Simulation summary

DFT (PBE) predicts that Sn2Pb6Se5Te2S (Pm) (remark: doubtful: the gap is so narrow that the bands may be inverted) has an effective mass of electrons of 0.13 m_e.

PET-MAD-S 1.6 (machine-learned potential) predicts that In3PAs2 (P3m1) has an average volume per atom of 27.5 Å^3/atom.

MACE-MPA-0 (machine-learned potential) gives Cd3SeTe2 (I-4m2, No. 119) a heat of formation of -0.53 eV/atom.

Measurements on CdI2 (hexagonal) find a formation enthalpy of -203.3 kJ/mol (298 K). PBEsol+D3(BJ) gives 6H-CdI2 (P3m1, No. 156) a heat of formation of -0.93 eV/atom.

PET-OMat-S (machine-learned potential) predicts that the (110) surface plane of TiMoN (Imma, No. 74) (7.4 Å thick layer) has a surface formation energy of 2.46 J/m^2.

DFT (r2SCAN) predicts that Va_{Si} (q = 0) (next to 6 Ni and 3 Pd) in PdNiSi (P31m, No. 157) (27 atoms per supercell, pure elements as reference) has a defect formation energy of 3.54 eV.

HSE06@PBE gives Ga_{i} (q = 0) in GaAlN2 (P3m1, No. 156) (calculated in a cell of 36 atoms) a theoretical widest DOS gap near the Fermi level E_F of 1.596 eV, a theoretical E_LUMO − E_HOMO of 0.972 eV, a total magnetic moment per cell of 1 Bohr magnetons and a maximum local spin moment of 0.138 Bohr magnetons.

MACE-MPA-0 (machine-learned potential) predicts that CoPd (C2/m) has a heat of formation of 0.05 eV/atom.

HSE06@PBE predicts that the (0001) surface plane of β-Si3N4 (4.4 Å thick layer) has an ionization potential of 6.74 eV.

When YTaO4 (P2/c) is measured, the formation enthalpy is -2067 kJ/mol, or -3.571 eV/atom (M' monoclinic, powder, 298 K, oxide melt solution calorimetry with literature oxide enthalpies). DFT (PBEsol) gives M'-YTaO4 (P2/c) a heat of formation of -3.36 eV/atom.

When Al (Fm-3m) is measured, the mean surface energy is 1.08 J/m² (polycrystal). DFT (r2SCAN) gives the (10-10) surface plane of dhcp Al (9.9 Å thick layer) (remark: doubtful: it includes the strain energy of another functional's geometry) a surface formation energy of 0.96 J/m^2.

DFT (PBEsol) predicts that Ge_{Si} (q = 0) (site 1 of 5) in SiGe (P1, No. 1) (30-atom host supercell, Ge-rich regime) has a defect formation energy of 0.07 eV.

As measured, LaB6 (Pm-3m) has a formation enthalpy of -400.4 kJ/mol (298 K, solution calorimetry in Pt). r2SCAN+D3(BJ) gives LaB6 (Pm-3m, No. 221) (remark: doubtful: it includes the strain energy of another functional's geometry) a heat of formation of -0.64 eV/atom.

DFT (r2SCAN) predicts that Zn_{Al} (site 2 of 2) in Cu15Al4 (P4/mmm, No. 123) (12.5% Zn-doped) has a unit-cell parameter a of 3.634 Å, a lattice parameter c of 17.69 Å, an avg. dopant–NN distance (12 neighbors) of 2.572 Å and a relative change in volume per atom of -0.139 %.

WC gives Va_{Si} (q = 0) (site 4 of 5) in SnSi5Ge6 (Cm, No. 8) (36 atoms per supercell, pure elements as reference) (remark: doubtful: it includes the strain energy of another functional's geometry) a defect formation energy of 2.37 eV.

r2SCAN+D3(BJ) predicts that BiSbTe3 (R3m, No. 160) has an effective mass of electrons of 0.12 m_e.

DFT (PBEsol) predicts that the (110) surface plane of Ti2CN (P4/mmm, No. 123) (6.4 Å thick layer) has a surface formation energy of 1.65 J/m^2.

Measurements on bulk BN (hexagonal, P63/mmc) find a band gap of 6.4 eV (approximate). HSE06@PBE gives the (10-10) surface plane of w-BN (P63mc, No. 186) (11.1 Å thick layer) a theoretical energy band gap of 5.30 eV.

DFT (PBE) predicts that the (11-20) surface plane of Cd2STe (P3m1, No. 156) (6.5 Å thick layer) has a theoretical lowest direct bandgap of 1.857 eV.

DFT (PBEsol) gives the (010) surface of In2AlP3 (Imm2) (12.2 Å film) an ionization potential of 5.30 eV.

PW91 gives the (10-10) surface plane of ZnO (5.6 Å thick layer) (remark: doubtful: it includes the strain energy of another functional's geometry) a surface formation energy of 0.86 J/m^2.

DFT (r2SCAN) gives ZnIn2Te3Se (Cm, No. 8) a theoretical energy band gap of 1.01 eV.

DFT (r2SCAN) gives a (11-20)-oriented film of InGaN2 (~8 Å thick, indexed on the ordered crystal's axes) an ionization potential of 5.50 eV.

DFT (r2SCAN) predicts that RuPtAl2 (Fm-3m, No. 225) has a DOS near E_F (about ±0.4 eV) of 0.295 states/eV per atom.

DFT (PBEsol) predicts that the (110) surface of Cr3Te4 (C2/m) (3.7 Å film) has a surface formation energy of 0.56 J/m^2.

DFT (PBEsol) gives Ga4Sb3P (P-43m) a DOS near E_F (about ±0.4 eV) of 0.059 states/eV per atom.

In the lab, Ag3Sn (Pmmn) shows a formation enthalpy of -16.8 kJ/mol, or -0.0435 eV/atom (298 K). DFT (r2SCAN) gives epsilon-Ag3Sn (Pmmn, No. 59) (remark: doubtful: it includes the strain energy of another functional's geometry) a heat of formation of 0.02 eV/atom.

DFT (PBEsol) gives Ga2AlBi3 (P3m1, No. 156) (remark: doubtful) a DOS near E_F (about ±0.4 eV) of 0.091 states/eV per atom.

DFT (r2SCAN) gives In3GaAs4 (P3m1, No. 156) (remark: doubtful: the cell and its end members may not have kept one structure) an E_mix (ref. InAs and GaAs, both P63mc) of 25.47 meV atom⁻¹.

r2SCAN+rVV10 predicts that Y_{Zr} in HfZrO4 (I-4m2, No. 119) (20% Y-doped) has a total magnetic moment per cell of 1 Bohr magnetons and a maximum local spin moment of 0.144 Bohr magnetons.

In experiments on bulk Zr2Ni (I4/mcm), the band gap is 0 eV (a metal, no gap). DFT (r2SCAN) gives the (101) surface plane of C16 Zr2Ni (6.1 Å thick layer) a theoretical energy band gap of 0.00 eV.

DFT (PBEsol) gives Ge3Si2C (Cm, No. 8) a heat of formation of 0.21 eV/atom.